Simulation summary

| crystal | symmetry | case | method | calculated band-gap energy [eV] | lab value |
|---|---|---|---|---|---|
| Y$_2$ZnSiN$_4$ | Pm | - | HSE06 hybrid DFT | 2.40 | - |
| IrRh4 | R-3m | (10-11) surface, 6.9 Å film | r2SCAN meta-GGA | 0.00 | - |
| PtAl | - | (110) film, about 9 Å thick, with In for the outermost Al | r2SCAN meta-GGA | 0.00 | - |
| Sc$_4$PdCu$_2$Ga(10$\bar{1}$0) slab | R$\bar{3}$m | 5.3 Å thin film | DFT (PBEsol) | 0.00 | - |
| BaCa2Sn | Cmcm | (001) surface, 18.0 Å film | HSE06 hybrid DFT | 0.00 | - |
| Ta4Mo2C5 | C2 | - | HSE06 hybrid DFT | 0.00 | - |
| TiAu$_2$Al(110) slab | P4/mmm | 4.3 Å thin film | DFT (PBEsol) | 0.00 | - |
| ZnBi2O6 | P-31m | (11-20) surface, 10.9 Å film | vdW-DF2 | 0.69 | bulk ZnBi2O6 (P42/mnm): optical gap = 1.53 eV (diffuse reflectance) |
| ordered LiAl$_{0.5}$Ga$_{0.5}$Se$_2$ | P$\bar{4}$2m | - | rSCAN | 1.91 | - |
| Na$_2$SiN$_2$ | C2/m | - | AM05 | 0.16 | - |
| Ge4SSe3 | P21/m | - | GW (G0W0 from r2SCAN) | 1.38 | GeS0.25Se0.75 (alloy, Pnma): band gap = 1.27 eV (nanostructure, diffuse reflectance) |
| YMn2PN | Cmcm | (100) surface, 7.1 Å film | HSE06 hybrid DFT | 0.00 | - |
| GaAl3P2Sb2 | Cm | (010) surface, 8.2 Å film | TM | 1.06 | - |
| HfTa$_5$W$_6$(001) slab | Immm | 20.5 Å thin film | r2SCAN+SOC | 0.00 | - |
| V$_3$Cr$_2$Al$_2$ | R$\bar{3}$m | - | PBEsol+DMFT | 0.00 | - |
| TiPdSi(10$\bar{1}$0) slab | P$\bar{6}$2m | 3.7 Å thin film | HSE06 hybrid DFT | 0.00 | - |